Computed values

We ran PBE0 on Sn4Cd2S3Se3 (P2/m) and found that its calculated smallest direct gap is 1.016 eV. We ran DFT (PBEsol) on Hf3VAlSi3 (hafnium vanadium aluminum silicide) (Pm) (+1.2% axial strain in the [010] direction) and found that its longest distance from V to its first shell of neighbours is 2.779 Å and its mean transverse strain is -0.386 %. When alpha-Ti (P63/mmc) is calculated with DFT (PBEsol), the elastic constant C33 is 197.6 GPa and the elastic constant C44 is 40.41 GPa. In the lab, Ti (P63/mmc) shows a C33 of 181 GPa (hcp alpha, single crystal, ultrasonic) and a C44 of 46.7 GPa (hexagonal, single crystal, 293 K). When CoNi4Si10 (cobalt nickel silicide) (R-3m) (+1.2% equibiaxial strain in (0001)) is calculated with PET-OMat-S (machine-learned potential), the energy relative to the unstrained cell is 2.582 meV/atom and the mean in-plane stress, positive in tension is 2.636 GPa. When M'-TaYO4 (P2/c) is calculated with PET-MAD-S 1.6+D3(BJ) (machine-learned potential), the volume is 12 Å³ per atom. Experimentally, TaYO4 (P2/c) has a volume of 12.21 Å³/atom (diffraction). We ran PBE+D3(BJ) on HfSSe (P3m1) (remark: without LO-TO splitting) and found that its top optical phonon is 304 cm⁻¹. We ran DFT (PBEsol) on Re2ScSiC (Cmcm) and found that its density of states within about 0.2 eV of the Fermi level is 0.449 states/eV per atom. When RuNiAl2 intermetallic (P4/mmm) is calculated with DFT (PBEsol) (remark: without LO-TO splitting), the top optical phonon is 386 cm⁻¹. We ran DFT-LDA on SnMg4SiO8 (F-43m) and found that its bulk modulus is 165 GPa. When Ba2CoNiSe4 (P4mm) is calculated with DFT (PBEsol), the net moment is 0.0 μB per atom. When 3C-SiC is calculated with GFN1-xTB (tight binding), the energy relative to the P63/mmc structure is -429.6 meV/atom. We ran DFT (PBE) on gray antimony (Sb) (-2% equibiaxial strain in (0001)) and found that its lowest optical phonon at the zone centre (negative if imaginary) is 112.7 cm⁻¹. When ScSi2NbO8 (I-4m2) (-1.2% equibiaxial strain in (110)) is calculated with r2SCAN meta-GGA, the volume is 10 Å³ per atom. When Na2InScF6 (sodium indium scandium fluoride) (Fm-3m) is calculated with r2SCAN meta-GGA (remark: doubtful: it includes the strain energy of another functional's geometry), the energy of formation is -3.0 eV per atom. We ran r2SCAN meta-GGA on Sr2HfPbO6 (strontium hafnium lead oxide) (Fm-3m) and found that its mean electron mass is 0.34 electron masses. We ran r2SCAN+D3(BJ) on zinc-blende ZnS (F-43m) (+0.5% uniaxial strain along [110]) and found that its energy relative to the unstrained cell is 0.090 meV/atom and its uniaxial stress, positive in tension is 0.493 GPa. When Pt3PdSi4 (platinum palladium silicide) (Pm) (-1% axial strain in the [100] direction) is calculated with SevenNet-0 (machine-learned potential), the volume is 15 Å³ per atom. We ran DFT-LDA on AlInPSb (R3m) (+2% equibiaxial strain in (0001)) and found that its volume is 27 Å³ per atom. We ran r2SCAN meta-GGA on GeBi2Sb2Te7 (P3m1) (-3% equibiaxial strain in (0001)) and found that its calculated smallest direct gap is 0.412 eV. When ZrSnTe (zirconium tin telluride) (P4/nmm) is calculated with PBE+D3(BJ), the elastic constant C44 is 59.36 GPa. We ran rev-vdW-DF2 on CdTeMoO6 (P-421m) (-2.4% biaxial strain in the (001) plane) and found that its volume is 14 Å³ per atom. Experiment gives unstrained CdTeMoO6 (P-421m) a volume of 14.05 Å³/atom (diffraction). When macedonite (TiPbO3) (-0.8% equibiaxial strain in (110)) is calculated with DFT-LDA, the calculated band gap is 1.5 eV. When PtNiAlAs (platinum nickel aluminum arsenide) (Pmn21) (+1.5% equibiaxial strain in (001)) is calculated with r2SCAN meta-GGA, the density of states within about 0.2 eV of the Fermi level is 0.305 states/eV per atom. When TiNiSi4 (titanium nickel silicide) (R-3m) (+0.5% axial strain in the [11-20] direction) is calculated with DFT (PBEsol), the lattice constant c is 22.62 Å, the density is 4.187 g/cm³, the mean distance to the nearest neighbour is 2.351 Å, the shortest distance from Ti to its first shell of neighbours is 2.576 Å, the longest distance from Ti to its first shell of neighbours is 2.736 Å and the mean transverse strain is -0.154 %. We ran r2SCAN+rVV10 on Cr5Te8 (chromium telluride) (P-3m1) (2 GPa) and found that its density of states within about 0.4 eV of the Fermi level is 0.328 states/eV per atom, its spin polarisation near the Fermi level is 61.07 % and its largest spin moment on one atom is 3.347 μB. When HgZnS2 (mercury zinc sulfide) (P63mc) (+0.75% axial strain in the [1-100] direction) is calculated with r2SCAN meta-GGA, the calculated smallest direct gap is 0.769 eV. We ran DFT-LDA on GeSSe (Pc) (remark: doubtful: it includes the strain energy of another functional's geometry) and found that its energy relative to the I212121 order is 1.032 meV/atom. We ran r2SCAN meta-GGA on NbN (Fm-3m) (remark: doubtful: the cell's symmetry or starting geometry may have kept it from a lower structure) and found that its density of states within about 0.2 eV of the Fermi level is 0.471 states/eV per atom, its mean Fermi velocity is 8.642 10⁵ m/s, its shear modulus (Hill average) is 139.2 GPa, its Young's modulus (Hill average) is 365.3 GPa, its elastic constant C11 is 689.2 GPa and its elastic constant C12 is 142.3 GPa. In the lab, NbN (Fm-3m) shows a shear modulus of 165 GPa (Voigt average of elastic constants measured by neutron scattering), a Young's modulus of 400 GPa (sound velocity), a C11 of 608 GPa (295 K, neutron scattering) and a C12 of 134 GPa (295 K, neutron scattering). We ran DFT (PBE) on MoAs (molybdenum arsenide) (I41md) (+1% equibiaxial strain in (001)) and found that its density of states within about 0.2 eV of the Fermi level is 0.693 states/eV per atom and its mean Fermi velocity is 3.527 10⁵ m/s. We ran PBE+D3(BJ) on Bi2Te3 (bismuth telluride) (R-3m) and found that its lowest optical phonon at the zone centre (negative if imaginary) is 42.09 cm⁻¹. When PtNiGe2 (platinum nickel germanide) (Pmn21) (+3% axial strain in the [001] direction) is calculated with PW91, the calculated band gap is 0.0 eV. When Y2Sc2BN5 (I4/mmm) is calculated with DFT (PBE), the density of states within about 0.2 eV of the Fermi level is 0.049 states/eV per atom.